Computed values

optB86b-vdW run on WTcSb (F-43m) finished: density ρ = 11.68 g/cm3, energy relative to the most stable decomposition products = 254 meV atom⁻¹, DOS at the Fermi level = 0.16 per eV per atom
r2SCAN+rVV10 run on cesium thallium bismuth chloride (Cs2TlBiCl6) (Fm-3m) finished: volume = 36.2 A^3/atom
r²SCAN run on potassium indium selenide (KInSe2) (I-42d) finished: formation enthalpy = -1.08 eV per atom
r2SCAN+rVV10 run on rubidium sodium niobium oxide (RbNa2Nb3O9) (Amm2) finished: density ρ = 4.83 g/cm3, energy relative to the most stable decomposition products = 22 meV atom⁻¹, cohesive energy per atom = 6.02 eV per atom
r2SCAN+rVV10 run on Ruddlesden-Popper ZrSr2O4 (I4/mmm) finished: volume = 15.3 A^3/atom
r2SCAN+rVV10 run on lithium hafnium chloride (Li2HfCl6) (P-31m) finished: maximum zone-center phonon frequency without the nonanalytic correction = 333 cm-1, phonon frequency ω of the strongest Raman-active mode with 120 < ω < 400 cm⁻¹ = 331 cm-1, Raman scattering efficiency of the strongest peak in the 120–400 cm⁻¹ range = 120.1 10⁻⁹ per cm and steradian, combined scattering efficiency of all Raman peaks from 120 to 400 cm⁻¹ (longitudinal optical phonons omitted) = 337.7 10⁻⁹ per cm and steradian, integrated intensity of the dominant Raman line in the 120 to 400 cm⁻¹ window normalised to the sum over all lines above 50 cm⁻¹ (LO lines excluded) = 35 %
r2SCAN+rVV10 run on cesium rhodium thallium hydride (Cs2RhTlH6) (Fm-3m) finished: density ρ = 5.89 g/cm3, energy relative to the most stable decomposition products = 41 meV atom⁻¹, cohesive energy per atom = 2.64 eV per atom
r2SCAN+rVV10 run on AgCsICl (Cmc21) finished: formation enthalpy = -1.26 eV per atom
r2SCAN with independent particles and HSE06's gap run on rhenium aluminum silicide (ReAlSi) (P4/nmm), gap: HSE06, wavelength: 589, thickness: 500 finished: IPA optical dielectric constant = 15.61
HSE run on PbGe3Te4 (R3m) finished: computed Eg (direct) = 1.11 eV
r²SCAN run on NaSrZn2H2 (R3m) finished: formation enthalpy = -0.24 eV per atom
a learned potential, on a structure that the potential relaxed and DFT didn't run on YOCl (P3m1) finished: volume of the MLFF-optimized structure without DFT optimization = 19.53 A^3/atom, ΔEf with both energy and relaxation from an ML potential instead of DFT = -3.306 eV per atom, energy relative to competing phases from a machine-learning potential, on a geometry optimized with the potential but not with DFT = 215 meV atom⁻¹ [expt.: YOCl (P4/nmm): volume 16.75 Å³/atom (diffraction), formation enthalpy -1005 kJ/mol (powder, 298 K, solution calorimetry in 4 N HCl)]
r²SCAN run on Y2Mg2In intermetallic (I4/mmm) finished: formation enthalpy = -0.30 eV per atom
r²SCAN run on ScHf3B2N3 (P3m1) finished: net magnetization = 0.00 μ_B/atom
r²SCAN run on ThSiTe (P4/nmm) finished: net magnetization = 0.00 μ_B/atom
Boltzmann equation in PET-OMAD, on a structure that the potential relaxed and DFT didn't run on ScTaO4 (I-4m2), temperature: 300 finished: off-diagonal fraction κOD/κL at room temperature (phonon Boltzmann transport, MLFF) = 4 %, proportion of heat-carrying phonon scattering due to 4-phonon interactions at room temperature (Peierls-Boltzmann equation, machine-learning force field) = 8 %, Λ50 at room temperature (phonon BTE, MLIP) = 30.1 nm
r²SCAN run on BaTeS3 (R3c) finished: net magnetization = 0.00 μ_B/atom
HSE run on barium tin telluride (BaSn4Te5) (I4/m) finished: computed energy band gap = 0.97 eV
GGA-PBEsol run on ZrO5S (I-4m2) finished: highest piezoelectric coupling k² for thickness-shear vibration = 6.6 %, highest e31,f of a substrate-clamped film = 2.17 C/m2, maximum piezoelectric energy-harvesting FOM (e31,f)²/(ε_0ε_r) = 10.6 GPa
r2SCAN+rVV10 run on La2BrF7 (Cm) finished: computed Eg (direct) = 3.50 eV
r²SCAN run on silver niobium oxide (Ag2Nb4O11) (R3c) finished: formation enthalpy = -2.42 eV per atom
rev-vdW-DF2 run on ZrGeTe4 (Cmc21) finished: net magnetization = 0.00 μ_B/atom
r²SCAN run on YSeF (P4/nmm) finished: density ρ = 5.84 g/cm3, energy relative to the most stable decomposition products = 26 meV atom⁻¹, cohesive energy per atom = 5.70 eV per atom
r²SCAN run on Sn5AgSb3P (R3m), wavelength: 633, thickness: 10 finished: colour coordinate b* = 0.00, CIELAB chroma = 1, flat-surface solar absorptance = 21 %, daylight transmittance at a film thickness of 10 nm = 12 %, hyperbolic bandwidth = 0.00 eV, difference in %R between polarizations (λ = 633 nm) = 1 points
r2SCAN+rVV10 run on sodium barium silver selenide (Na2BaAg2Se3) (P4mm) finished: formation enthalpy = -1.04 eV per atom
PBEsol with the coupling to phonons run on L12 Ru3Nb finished: linear specific heat coefficient = 17.20 mJ/(mol K²)
r2SCAN+rVV10 run on yttrium nickel iodide (Y6NiI10) (P-1) finished: computed Kane energy parameter of the lowest vertical band-to-band transition = 0.28 eV
r²SCAN run on matteuccite (NaHSO4·H2O) finished: density ρ = 2.15 g/cm3, energy relative to the most stable decomposition products = -1 meV atom⁻¹, cohesive energy per atom = 3.97 eV per atom [expt.: density 2100 kg/m³ (298 K)]
rev-vdW-DF2 run on InTaS2 (P-6m2) finished: volume = 20.9 A^3/atom
r2SCAN+rVV10, harmonic run on Tl2MgBr2Cl2 (I4/mmm) finished: lowest optical phonon frequency ω_opt(Γ) in r2SCAN (< 0 if imaginary) = 29 cm-1, highest optical phonon frequency at the Gamma point calculated with r2SCAN without LO/TO splitting = 318 cm-1, ω_min at cell-doubling q-points (r2SCAN, negative if imaginary) = 11 cm-1, largest-magnitude imaginary frequency in the r2SCAN phonon spectrum (shown as negative, 0 if none) = 0 cm-1, phonon cutoff frequency from r2SCAN = 344 cm-1, ⟨ωph⟩ (r2SCAN) = 112 cm-1
HSE06 with spin-orbit coupling run on cubic ZnLiSb finished: computed energy band gap = 0.91 eV
r²SCAN run on KLiTe (P4/nmm) finished: density ρ = 3.20 g/cm3, energy relative to the most stable decomposition products = -57 meV atom⁻¹, cohesive energy per atom = 2.83 eV per atom